Simulation summary

When strontium lanthanum copper oxide (SrLaCuO₄) [Cmmm, orthorhombic] (-2.4% biaxial strain in the (001) plane, other dimensions held) is calculated with DFT (r2SCAN), the mean distance to the nearest neighbour is 2.072 Å, the shortest distance from La to its first shell of neighbours is 2.307 Å and the longest distance from La to its first shell of neighbours is 2.716 Å.
When L12 Pt₃Al is calculated with SCAN, the density of states within about 0.2 eV of the Fermi level is 0.526 states/eV per atom and the mean Fermi velocity is 4.048 10⁵ m/s.
We ran MACE-MPA-0+D3(BJ) (machine-learned potential) on indium aluminum nitride (In₂AlN₃) [P3m1, trigonal] (-1% biaxial strain in the (0001) plane) and found that its energy relative to the unstrained cell is 2.119 meV/atom and its mean in-plane stress, positive in tension is -2.484 GPa.
When lead ruthenium oxide (PbRu₃O₈) [C2/m, monoclinic] (-3% uniaxial strain along [001], other dimensions held) is calculated with WC, the theoretical band gap is 0.00 eV.
When palladium sulfide (Pd₄S) [P-42₁c, tetragonal] is calculated with PET-OMat-S (machine-learned potential), the formation energy is -0.18 eV per atom. When Pd4S (P-421c) is measured, the formation enthalpy is -69.036 kJ/mol (298 K).
We ran r2SCAN+D4 on MgZn4O5 [C2/m] (+1.5% uniaxial strain along [001]) and found that its electron effective mass is 0.25 electron masses.
We ran revTPSS on silver chromium sulfide (AgCrS₂) [R3m, rhombohedral] (-4.5% biaxial strain in the (0001) plane) and found that its largest spin moment on one atom is 2.810 μB. Experimentally, AgCrS2 (R3m) has an ordered moment of 2.66 μB (for Cr, at 1.5 K, by neutron diffraction, on a powder).
We ran DFT (PBE) on lanthanum ruthenium aluminum oxide (La₂RuAlO₆) [P4/mmm, tetragonal] and found that its magnetic moment is 0.07 μB per atom.